Task: estimate the r2SCAN result for Ti4N5 (Cmcm).
Answer: E_form -1.7 eV atom⁻¹

Q: What does r2SCAN give for Sc7YO4 (R3m)?
A: The ρph(300 K) along the best-conducting direction (r2SCAN) is 99.03 micro-ohm cm, the r2SCAN electrical resistivity anisotropy ratio (max/min) is 1.24, the electrical resistivity due to phonon scattering at 77 K, calculated with Ziman's formula and the r2SCAN functional is 10.57 micro-ohm cm, the r2SCAN relative temperature coefficient of the electron-phonon resistivity, d(ln ρ)/dT, at 300 K is 0.397 % per K, the Drude mean free time of electrons at 300 K from the r2SCAN functional is 18.5 fs and the ħω_p (r²SCAN) is 1.58 eV.

Q: What does linear response in r2SCAN give for CaLi3B6C6 (P-31m)?
A: The total EPC strength is 0.87.

Task: estimate the r2SCAN result for NiMn5N5 (P4/mmm).
Answer: maximum atomic magnetic moment μ_max 3.32 μ_B, magnetization 0.00 T, magnitude of the spin polarization at the Fermi level 0.00 % and energy of the lowest non-ferromagnetic order relative to the ferromagnetic state -118 meV per magnetic atom

Task: estimate the the Bethe-Salpeter equation (on r2SCAN's bands, from G0W0's gap) result for GaBCH3F3 (P-3m1) (gap: G0W0).
Answer: calculated first bright exciton energy (based on the G0W0 gap) 6.96 eV

Q: What does r2SCAN give for silicon ditelluride (P21/c)?
A: The calculated E_gap is 1.2 eV.

Experiment gives Si0.75Ge0.25 (alloy, amorphous) a thermal conductivity of 0.76 W/(m K) (298 K, sputtered film, out-of-plane).
Q: What does HSE06 give for GeSi3 (R-3m)?
A: The lattice contribution to the a-axis thermal conductivity at 300 K (HSE06 + BTE) is 75.63 W/(m K), the κL along b at 300 K (BTE, HSE06) is 75.63 W/(m K), the lattice thermal conductivity along the c axis at 300 K (BTE, HSE06) is 46.95 W/(m K), the MFP below which phonons contribute 50% of κ_lat at 300 K (HSE06, BTE) is 447.2 nm, the Tr(κL)/3 of the isotope-pure crystal at 300 K from the phonon Boltzmann equation with HSE06 is 76.03 W/(m K) and the four-phonon scattering fraction for heat-carrying phonons at 300 K (BTE, HSE06) is 7.0 %.

In experiments on Cs2LiVO4 (Cmc21), the volume is 19.02 Å³/atom (diffraction).
Q: What does r2SCAN give for Cs2LiVO4 (I-4)?
A: The volume per atom is 18 Å^3/atom.

Task: estimate the r2SCAN+D4 result for TiTaBi2 (P4mm).
Answer: rigidity modulus 22 GPa and Young's modulus 57 GPa

Q: What does the free ion's multiplets give for BeTm2B3C2 (Pmc21)?
A: The effective paramagnetic moment μ_eff of the isolated f-electron ion at 300 K is 7.6 μ_B.

Task: estimate the r2SCAN+rVV10, from the optical spectrum result for In2TaW3O12 (Pn-3m).
Answer: free-carrier plasma frequency ωp 3.59 eV

Task: estimate the r2SCAN+U result for the (311) surface of ReMoO6 (Fm-3m).
Answer: surface energy 0.7 J m⁻²

Task: estimate the r2SCAN result for Al9Co3La2 (Cmcm) (remark: the magnetic order is undecided).
Answer: maximum atomic magnetic moment μ_max 0.21 μ_B, magnetization 0.03 T, magnitude of the spin polarization at the Fermi level 21 % and energy of the lowest non-ferromagnetic order relative to the ferromagnetic state 2 meV per magnetic atom

Q: What does r2SCAN, at 300 K with vibrations give for AlCoO3 (R3c)?
A: The r2SCAN volume at 300 K including vibrational effects is 8.58 Å^3/atom.

Q: What does Boltzmann equation in the hybrid HSE06 give for CoAl5B6O18 (P-1) (temperature: 300)?
A: The HSE06 lattice thermal conductivity κ_lat at 300 K, averaged over x, y and z is 33.2 W/(m K), the phonon thermal conductivity κph in the direction where it is lowest, from the Boltzmann equation with HSE06 at 300 K is 30.01 W/(m K), the lattice thermal conductivity anisotropy ratio κ_max/κ_min at 300 K (BTE, HSE06) is 1.17 and the HSE06-BTE average phonon linewidth normalized by frequency at 300 K is 0.56 %.

Q: What does r2SCAN give for MnRbN2 (Fd-3m)?
A: The volume per atom is 16 Å^3/atom.

Task: estimate the phonons at Γ and the response to a field (r2SCAN) result for HgAsP (P41212) (temperature: 600, bands: hse06, carriers: holes, doping: 19).
Answer: ε_static as supplied to AMSET 19.9 and effective polar optical phonon energy ħω_po 9 meV

Task: estimate the r2SCAN+DMFT at 600 K with no U on the anions and a fixed double counting result for AlFe2MgN4 (I-4) (double counting: fixed, bands: r2scan, kelvin: 600, wavelength: 5000).
Answer: calculated paramagnetic-state gap in the dynamical mean-field theory calculation of optical properties 0.0 eV, 5000 nm optical reflectivity within DMFT 78 %, optical absorption coefficient α at λ = 5000 nm (DMFT) 19.0 per μm, ∫σ_DMFT(ω)dω/∫σ_band(ω)dω for ħω below 0.5 eV 94 %, DMFT solar absorptance of a flat surface 51 % and DMFT luminous transmittance of a 10 nm thick metallic film 53 %

Q: What does AMSET without the carriers' screening of phonons (r2SCAN's bands fitted to HSE06's, with spin-orbit coupling) give for Cd4TeSe3 (Pmm2)?
A: The μe (AMSET, 600 K) is 185 cm² V⁻¹ s⁻¹, the (S²σ)_max (n-type, T = 600 K, AMSET) is 3.8 μW/(cm K²), the Seebeck coefficient calculated with AMSET at 600 K and an electron concentration of 10¹⁹ cm⁻³ is -134 μV K⁻¹, the peak n-type ZT at 600 K with an assumed lattice thermal conductivity is 0.20, the AMSET electron mobility along the second-best axis at 600 K is 185 cm² V⁻¹ s⁻¹ and the electron POP scattering rate at 600 K (undoped crystal) is 73.5 per ps.

Q: What does Boltzmann equation in PET-MAD, on a structure that the potential relaxed and DFT didn't, with Na's mass set to 107.9 give for disodium molybdate (Fd-3m) (temperature: 300, mass of: Na, mass: 107.9)?
A: The MLIP-BTE ⟨κl⟩ at 300 K with one element assigned a different mass is 2.54 W/(m K), the κL along the highest-κL direction with one element's mass modified (BTE, MLIP, 300 K) is 2.54 W/(m K), the smallest eigenvalue of κ_lat (MLIP, phonon BTE, T = 300 K, one element's mass altered) is 2.54 W/(m K), the lattice thermal conductivity anisotropy ratio κ_max/κ_min at 300 K (BTE, machine-learned potential, one element's mass changed) is 1.00, the average isotopically pure lattice thermal conductivity at 300 K (BTE, machine-learning potential, atomic mass of one element changed) is 2.71 W/(m K) and the mean frequency-normalised phonon broadening at 300 K from Boltzmann transport using an ML force field with one element's atomic mass artificially changed is 4.14 %.

Task: estimate the r2SCAN+U result for W2V2O11 (P-1).
Answer: E_form -2.2 eV atom⁻¹

Task: estimate the r2SCAN+rVV10 result for PbGe2I6 (R-3).
Answer: rigidity modulus 9 GPa and Young's modulus 23 GPa

Q: What does HSE06 give for Te4S (P3221)?
A: The calculated Eg^dir is 1.13 eV.

Q: What does r2SCAN give for Sc8O7 (Fm-3m)?
A: The volume per atom is 12 Å^3/atom.